{"compound": "alpha-zinc pyrovanadate", "space_group": "C2/c", "method": "r2SCAN+D4", "atomic volume [A^3/atom]": 12.9, "measured": "Zn2V2O7 (C2/m): volume = 12.71 Å³/atom (diffraction)"}
{"compound": "Al₇GaP₈", "space_group": "F4̄3m", "method": "r2SCAN+rVV10", "ΔHf [eV per atom]": -0.70}
{"compound": "L12 Fe3Ni", "space_group": "Pm-3m", "method": "DFT (r2SCAN)", "theoretical density [g/cm^3]": 8.06, "decomposition energy (negative if stable) [meV atom⁻¹]": 85, "atomization energy per atom [eV per atom]": 4.64, "electronic DOS g(EF) [per eV per atom]": 0.97}
{"compound": "OSZn₂", "space_group": "I4̄2d", "method": "Boltzmann equation in r2SCAN", "wave-like tunneling fraction of the lattice thermal conductivity at 300 K from the Boltzmann transport equation with r2SCAN [%]": 0.97, "lattice thermal conductivity anisotropy ratio κ_max/κ_min at 300 K (BTE, r2SCAN)": 1.07, "worst-direction phonon thermal conductivity kph at 300 K (Boltzmann transport, r2SCAN) [W m⁻¹ K⁻¹]": 20.56, "⟨Γ/ω⟩ (phonon BTE, r2SCAN, 300 K) [%]": 1.40, "Tr(κL)/3 at 300 K from DFT (r2SCAN) and the Boltzmann transport equation [W m⁻¹ K⁻¹]": 21.06}
{"compound": "zircon-type scandium orthophosphate", "space_group": "I4₁/amd", "method": "HSE06+D3", "atomic volume [A^3/atom]": 10.3, "measured": "volume = 10.50 Å³/atom (diffraction)"}
{"compound": "Zr2Fe3Ge", "space_group": "P63/mmc", "method": "DFT (r2SCAN)", "second-highest principal plasma energy divided by the highest": 0.75, "solar absorptivity of a planar surface [%]": 41, "visible light transmittance of a film 10 nm thick [%]": 20, "LSPR quality factor −ε′/ε″ (λ = 633 nm)": 0.01, "reflectance R at λ = 633 nm [%]": 59, "reflectivity difference ΔR between polarisations at λ = 633 nm [points]": 1}
{"compound": "MgTi4C3", "space_group": "R-3m", "method": "DFT (r2SCAN)", "theoretical density [g/cm^3]": 4.09, "decomposition energy (negative if stable) [meV atom⁻¹]": 38, "atomization energy per atom [eV per atom]": 6.20, "electronic DOS g(EF) [per eV per atom]": 0.39}
{"compound": "chalcopyrite lithium gallium ditelluride", "space_group": "I4̄2d", "method": "DFT (r2SCAN)", "shear modulus [GPa]": 15, "modulus of elasticity [GPa]": 37}
{"compound": "orthorhombic germanium(II) sulfide", "space_group": "Pnma", "system": "(100)-oriented surface", "method": "r2SCAN+D4", "E_surf [J m⁻²]": 0.23}
{"compound": "lead tetroxide", "space_group": "Pbam", "method": "DFT (r2SCAN)", "bulk modulus B [GPa]": 43}
{"compound": "BiS₃Sb", "space_group": "Pnma", "method": "AMSET (on HSE06's bands)", "photodiode electron mobility μn [cm²/Vs]": 53.1, "photodiode hole mobility μh [cm²/Vs]": 7.1}
{"compound": "Be₂MgS₃", "space_group": "Cc", "system": "(221̄)-oriented surface", "method": "DFT (r2SCAN)", "E_surf [J m⁻²]": 0.81}
{"compound": "Ta4GeB", "space_group": "P4/mcc", "system": "(211) surface", "method": "DFT (r2SCAN)", "work function [eV]": 4.41}
{"compound": "CoMn₃Nb₂", "space_group": "P6₃/mmc", "method": "DFT (r2SCAN)", "bulk modulus B [GPa]": 147}
{"compound": "TaRu2", "space_group": "Pnma", "system": "(012) surface", "method": "DFT (r2SCAN)", "E_surf [J m⁻²]": 2.93}
{"compound": "V3AlC2", "space_group": "P63/mmc", "method": "DFT (r2SCAN)", "product λ⟨ω²⟩ of EPC constant and mean square phonon frequency in r2SCAN, with any SOC correction [meV²]": 735, "logarithmic average phonon frequency ω_log in r2SCAN, including any spin-orbit correction [meV]": 41.6, "depairing current density Jd of the defect-free crystal [MA/cm²]": 0.00}